Simulation summary

HSE06 gives TiSnO4 (titanium tin oxide) (I-4m2) a calculated band gap of 3.9 eV.
HSE12+SOC predicts that TiMoGe (titanium molybdenum germanide) (I4/mmm) has a calculated band gap of 0.0 eV.
HSE06 gives Sr2OIBr (Ima2) (+0.75% biaxial strain in the (100) plane) a calculated band gap of 4.7 eV.
HISS predicts that Cd4Zn4S5Se3 (R3m) (on the lattice of Mg4Zn4S5Se3) has a calculated band gap of 2.2 eV.
PBEsol gives Y3CuSnSe7 (P63) (on the lattice of La3CuSnSe7) a calculated band gap of 1.3 eV.
WC predicts that Cd3In3P3Se2S (Cm) has a calculated band gap of 0.4 eV.
HSE06 predicts that CaLaRu2Sn2 intermetallic (P4mm) (+4.5% biaxial strain in the (001) plane) has a calculated band gap of 0.0 eV.
HSE06 predicts that scheelite hafnium germanate has a calculated band gap of 6.2 eV.
B3PW91 predicts that Zr3SSe5 (P31m) has a calculated band gap of 1.5 eV.
GW (G0W0 from r²SCAN) gives BaCu2HfS4 (barium copper hafnium sulfide) (I222) a calculated band gap of 2.2 eV.
RS-DDH gives BiSI (C2/m) a calculated band gap of 2.2 eV. In the lab, BiSI (Pnma) shows a band gap of 1.5 eV (powder, room-temperature diffuse reflectance).
LDA predicts that TiAl2Si (titanium aluminum silicide) (I4/mmm) has a calculated band gap of 0.0 eV.
HSE06 predicts that Sn3Ge5 (tin germanide) (Pmm2) has a calculated band gap of 0.0 eV.
HSE06 predicts that V2CoSi2 (Immm) has a calculated band gap of 0.0 eV.
HSE06 gives Mg3BN3 (P4/mmm) a calculated band gap of 1.2 eV.
HSE06 predicts that Ga7AlAs7P (R3m) has a calculated band gap of 1.6 eV.
HSE03 predicts that Ga3In2P4Sb (Cm) has a calculated band gap of 1.2 eV.
MS2 gives LiZrRuSb (lithium zirconium ruthenium antimonide) (F-43m) a calculated band gap of 1.3 eV.
HSE06+D3(BJ) predicts that TiSnTaSe6 (titanium tin tantalum selenide) (P3m1) has a calculated band gap of 0.0 eV.
HSE06 predicts that TiRu2CN2 (Cm) (on the lattice of TiMo2CN2) has a calculated band gap of 0.0 eV.
HSE06 predicts that CdPbGeO4 (Pmc21) (+1.6% biaxial strain in the (100) plane) (remark: doubtful) has a calculated band gap of 0.3 eV.
PBEsol predicts that α-lead dioxide (Pbcn) (+1% uniaxial strain along [100], other dimensions held) has a calculated band gap of 0.0 eV. Experimentally, unstrained PbO2 (β, P42/mnm) has an optical gap of 1.7 eV.
DD-r²SCANH+SOC gives BeZn4SeTe4 (Imm2) (-1.5% biaxial strain in the (001) plane) a calculated band gap of 2.5 eV.
HSE06 predicts that CsAgSiC (Ama2) has a calculated band gap of 1.9 eV.